Calculations on LaCrCl2F4 (space group I4/mmm) (spins alternating (101) planes) with PBEsol+U yield a largest local spin magnetic moment μ_spin of 2.891 μ_B.
Experiment gives unstrained Ba2LaRuO6 (P-1) an ordered moment of 1.96 μB (powder, for Ru, neutron diffraction). With HSE, we obtain for Ba₂LaRuO₆ (space group #148) (+1.6% [11̄00] uniaxial strain) a largest local spin magnetic moment μ_spin of 2.196 μ_B, an E_strain of 0.884 meV atom⁻¹ and a uniaxial stress (tension positive) of 1.629 GPa.
In the lab, MnGa2Se4 (I-4) shows an ordered moment of 4.8 μB (for Mn, neutron powder diffraction at 4.2 and 3 K). Calculations on MnGa2Se4 (space group I-4) (spins up-up-down-down) with r²SCAN yield a largest local spin magnetic moment μ_spin of 4.234 μ_B and an E − E(FM start) of -3.378 meV per Mn atom.
With HSE12, we obtain for VPt2SSe5 (space group P3m1) a largest local spin magnetic moment μ_spin of 1.431 μ_B.
Calculations on AgFe2SbTe4 (space group I-42m) with HSE (remark: not the ground state) yield a largest local spin magnetic moment μ_spin of 3.631 μ_B.
Calculations on CsTiI₃ (space group #194) (under biaxial strain of +2% in the (101̄0) plane) with HSE12 yield a largest local spin magnetic moment μ_spin of 1.553 μ_B.
With GGA-PBEsol, we obtain for FePd₄ (space group #87) (magnetic moments in a 120° spiral) a largest local spin magnetic moment μ_spin of 3.222 μ_B and an energy referenced to the calculation started from parallel spins of 69.25 meV per Fe atom.
With GGA-PBEsol, we obtain for RbCuMnTe2 (space group I-4m2) (+1.2% uniaxial strain along [001]) a largest local spin magnetic moment μ_spin of 4.073 μ_B, an E_strain of 0.319 meV atom⁻¹ and a uniaxial stress (tension positive) of 0.347 GPa.
Calculations on C2H8CoN2O4Te2 (space group P21/c) (at 8 GPa) with N12 yield a largest local spin magnetic moment μ_spin of 1.029 μ_B.
With r²SCAN, we obtain for AgNi₂IO₆ (space group #146) (remark: not the ground state) a largest local spin magnetic moment μ_spin of 1.698 μ_B.
Calculations on BaReF6 (space group R-3) with DFT-LDA yield a largest local spin magnetic moment μ_spin of 2.437 μ_B.
In experiments on unstrained La2Fe2O3S2 (anti-Sr2MnO2Mn2Sb2 type, tetragonal, I4/mmm), the ordered moment is 3.3 μB (for Fe, 1.8 K, neutron powder diffraction). Calculations on La₂Fe₂O₃S₂ (space group #139) (+2.4% [110] uniaxial strain) with HSE yield a largest local spin magnetic moment μ_spin of 3.605 μ_B.
With r²SCAN, we obtain for MgV₂O₅ (space group #63) a largest local spin magnetic moment μ_spin of 1.026 μ_B and a median ħω of optical transitions of 4.576 eV.
Calculations on OsS₂Br₁₂ (space group #12) with r2SCAN+rVV10 yield a largest local spin magnetic moment μ_spin of 1.301 μ_B.
With HSE, we obtain for Ra₂LaOsO₆ (space group #225) (under biaxial strain of +3% in the (001) plane) a largest local spin magnetic moment μ_spin of 2.241 μ_B.
With HSE12s, we obtain for Na₂OsCl₆ (space group #148) (under biaxial strain of -1.5% in the (0001) plane) a largest local spin magnetic moment μ_spin of 1.687 μ_B.
With AM05+SOC, we obtain for CuSiO₃ (space group #51) (under biaxial strain of -1.6% in the (001) plane) (remark: not the ground state) a largest local spin magnetic moment μ_spin of 0.624 μ_B and a magnitude of the largest atomic orbital magnetic moment of 0.065 μ_B.
Calculations on TiCo (space group #221) (-3.6% uniaxial deformation along [111], cell otherwise fixed) with PBEsol+SOC (remark: doubtful) yield a largest local spin magnetic moment μ_spin of 0.591 μ_B.
Calculations on CeWO₄ (space group #15) with HSE yield a largest local spin magnetic moment μ_spin of 0.942 μ_B.
With HSE, we obtain for BaIrPtO6 (space group P312) a largest local spin magnetic moment μ_spin of 1.459 μ_B.
With GGA-PBEsol, we obtain for MgMnCoPt (space group #111) (remark: doubtful: the result may have an error that comes from the set-up or the analysis) a largest local spin magnetic moment μ_spin of 3.117 μ_B.
With PBEsol0, we obtain for CdMoF₆ (space group #148) a largest local spin magnetic moment μ_spin of 1.289 μ_B.
Calculations on Ti₃CoS₆ (space group #146) (ordered R3 structure with 50% unlike-atom pairs) with HSE yield a largest local spin magnetic moment μ_spin of 2.229 μ_B.
Calculations on Ag₂MnGeO₅ (space group #129) with PBE+U yield a largest local spin magnetic moment μ_spin of 4.030 μ_B.
Calculations on Ba₂Al₃FeO₈ (space group #143) with r²SCAN yield a largest local spin magnetic moment μ_spin of 3.806 μ_B.
Calculations on alpha-O (space group #12) with mTASK yield a largest local spin magnetic moment μ_spin of 0.850 μ_B.
In the lab, NiWO4 (P2/c) shows an ordered moment of 2.25 μB (for Ni, by neutron diffraction, on a single crystal). With mBEEF, we obtain for monoclinic NiWO₄ (+1.5% [010] uniaxial strain) a largest local spin magnetic moment μ_spin of 1.684 μ_B.
Calculations on VAu₃ (space group #221) with vdW-DF-C09 yield a largest local spin magnetic moment μ_spin of 2.776 μ_B.
With CAM-B3LYP, we obtain for Cs₂MoF₅ (space group #123) a largest local spin magnetic moment μ_spin of 2.568 μ_B.
With optPBE-vdW, we obtain for PbCuF₄ (space group #12) a largest local spin magnetic moment μ_spin of 0.681 μ_B.
Calculations on CrAsSe (space group Pca21) (spins up-up-down-down) with r²SCAN yield a largest local spin magnetic moment μ_spin of 3.147 μ_B and a magnetic energy difference ΔE vs. the FM-start calculation of 52.67 meV per Cr atom.
With r²SCAN, we obtain for Cs2LiCrF6 (space group P-3m1) (remark: doubtful: differences from other cells or methods may come from unequal k-meshes, smearings or other settings) a largest local spin magnetic moment μ_spin of 2.384 μ_B.